Simulation summary

Sc₃Zr₂N₃O₄ (#71) was studied in PBEsol, where its theoretical smallest direct gap equals 0.263 eV.
Within PBE, FeNi₃CuAl₃ (#99) is found to have a density of states within about 0.2 eV of the Fermi level of 0.518 states/eV per atom.
In₂Ga₅As₇ (#160) (under biaxial strain of -1% in the (0001) plane) was studied in PBE, where its volume equals 25.0 Å³ per atom.
Within PBE, TaNbN₂ (#44) is found to have a theoretical smallest direct gap of 0.741 eV.
YGaAl₂O₆ (#155) (+3% biaxial strain in (0001), no Poisson relaxation) was studied in PBE, where its theoretical band gap equals 2.08 eV.
Na₂NiO₂ (#139) was studied in AM05 (remark: doubtful: it includes the strain energy of another functional's geometry), where its energy relative to the Cmc21 structure equals 90.76 meV/atom.
Within PBEsol, GaSbP₆ (#160) (+2% biaxial strain in (0001), no Poisson relaxation) is found to have a mean distance to the nearest neighbour of 2.336 Å, a shortest distance from Sb to its first shell of neighbours of 2.642 Å and a longest distance from Sb to its first shell of neighbours of 2.828 Å.
Within PET-MAD-S 1.6 (machine-learned potential), Sc₂InAlN₄ (#47) is found to have a formation energy of -1.37 eV per atom.
Within Stillinger-Weber (force field), Zn₂SSe (#160) is found to have a volume of 21.4 Å³ per atom.
Within GW (G₀W₀@PBE), CsPbBr₂Cl (#123) (under biaxial strain of -2% in the (110) plane) is found to have a theoretical band gap of 2.03 eV. When unstrained CsPbBr2Cl (alloy, Pnma) is measured, the band gap is 2.59 eV.
CsAuSe (#63) (uniaxial ε_[100] = +3.6%, ε_⊥ = 0) was studied in PBE (remark: without LO-TO splitting), where its highest zone-center phonon frequency equals 222 cm⁻¹.
Within r2SCAN, a 2D sheet of aluminum trichloride (under an in-plane biaxial strain of +2%) is found to have an electron affinity of 2.14 eV.
Within EAM (force field), TiTaW (#74) (uniaxial strain ∥ [001]: -2.4%) is found to have a volume of 18.0 Å³ per atom.
Within PBEsol, Mo₄GaSe₄S₄ (#8) (uniaxial strain ∥ [001]: -0.75%) is found to have a net magnetic moment of 0.06 μB per atom.
Cd₃ZnS₃Se (#156) was studied in PBEsol, where its density equals 4.990 g/cm³, its mean distance to the nearest neighbour equals 2.478 Å, its lattice constant a equals 4.064 Å, its lattice constant c equals 13.44 Å and its mean distance from the Zn site to its 4 nearest neighbours equals 2.432 Å.
Within PBEsol, KCo₂Al₉ (#191) is found to have a density of 3.166 g/cm³, a mean distance to the nearest neighbour of 2.509 Å, a lattice constant a of 7.957 Å, a lattice constant c of 3.824 Å and a mean distance from the Al site to its first shell of neighbours of 2.739 Å.
Within PBE+D3(BJ), SnSb₂O₄ (#166) (under an applied pressure of 1 GPa) is found to have a volume of 15.7 Å³ per atom.
Within PBEsol, Mg₂SnGeN₄ (#7) (uniaxial strain ∥ [001]: -1%) is found to have a hole mass (harmonic mean over directions) of 0.503 m_e, an energy relative to the unstrained cell of 0.762 meV/atom and a uniaxial stress, positive in tension of -1.801 GPa.
Sr₂BiTaO₆ (#25) (under an applied pressure of 4 GPa) was studied in LDA (remark: doubtful), where its hole mass (harmonic mean over directions) equals 1.121 m_e.
KBiSn₂O₆ (#225) was studied in PBE, where its theoretical smallest direct gap equals 1.207 eV.
Within HSE06, a 2D sheet of Hf₂TiS₆ (under an in-plane biaxial strain of +1%) is found to have a theoretical band gap of 1.50 eV.
CaSnSe₂ (#166) was studied in MACE-MPA-0 (machine-learned potential), where its volume equals 27.9 Å³ per atom.
Within r2SCAN, Fe2Co3Ni3 (P4mm) is found to have a formation energy of -0.08 eV per atom.
hafnium germanate (#115) was studied in PBE (remark: doubtful: it includes the strain energy of another functional's geometry), where its formation energy equals -2.26 eV per atom.
Within PBEsol, thortveitite-type indium pyrosilicate (under biaxial strain of +2% in the (001) plane) is found to have a longest distance from In to its first shell of neighbours of 2.284 Å and a strain normal to the (001) plane of -2.205 %.
β-mercuric sulfide (#216) was studied in Stillinger-Weber (force field), where its volume equals 25.1 Å³ per atom. Experiment gives HgS (F-43m) a volume of 25.05 Å³/atom (diffraction).
PbSi₂C₂Sn (#44) was studied in r2SCAN+rVV10, where its density of states within about 0.2 eV of the Fermi level equals 0.265 states/eV per atom.
Hg4TeSeS2 (Cm) (on the lattice of Cd4TeSeS2) was studied in PBE, where its theoretical band gap equals 0.00 eV.
rock-salt HfC (Fm-3m) was studied in r2SCAN, where its density of states within about 0.2 eV of the Fermi level equals 0.121 states/eV per atom.
rhombohedral Sb (R-3m) (+1% uniaxial strain along [11-20]) was studied in PBE, where its lattice constant a equals 4.377 Å, its lattice constant c equals 11.45 Å, its density equals 6.343 g/cm³, its mean distance to the nearest neighbour equals 2.949 Å, its shortest distance from Sb to its first shell of neighbours equals 2.949 Å and its longest distance from Sb to its first shell of neighbours equals 2.963 Å. When unstrained Sb (A7 (Sb-I), R-3m) is measured, a = 4.301 Å (4 K, X-ray diffraction). When unstrained Sb (trigonal, R-3m) is measured, the density is 6.62 g/cm³ (293 K).
Hf₃Mo₃C₂N₄ (#164) was studied in PET-MAD-S 1.6 (machine-learned potential), where its volume equals 11.4 Å³ per atom.
diamond-cubic Ge (Fd-3m) was studied in PBE, where its volume equals 24.0 Å³ per atom. In experiments on Ge (Fd-3m), the volume is 22.64 Å³/atom (298 K, diffraction).